CeCuAl3 (I4mm): theory against experiment

Band gap
- calculated, r2SCAN meta-GGA: 0.00 eV
- measured: 0 eV (tetragonal BaNiSn3 type, metallic, no gap)